{"formula": "Sr(N3)2 (strontium diazide)", "sg": "Fddd", "xc": "B3LYP", "a-axis length [Å]": 6.168, "cell length b [Å]": 11.643, "c [Å]": 12.217, "measured": "a = 6.12, b = 11.546, c = 11.826 Å (single crystal, single-crystal X-ray diffraction, on the paper's own axes)"}